Computed values

Calculations on Pb3Cd3Se2Te4 in Cm, #8 with HSE06 yield a calculated electronic band gap of 1.57 eV.

With PBE0, we obtain for barium titanium selenide in P3m1, #156 (+1.5% [0001]/[11-20] shear strain) a calculated electronic band gap of 1.88 eV. When unstrained BaTiSe3 (P31c) is measured, the band gap is 0.2 eV (lowest absorption edge in polarised infrared transmission).

Calculations on SnPb7S6Se2 in P2/m, #10 (+3% biaxial (100) strain at constant perpendicular cell length) with LDA yield a calculated electronic band gap of 0.23 eV.

With HSE06, we obtain for PbGeP2 in I-42d, #122 a calculated electronic band gap of 0.29 eV.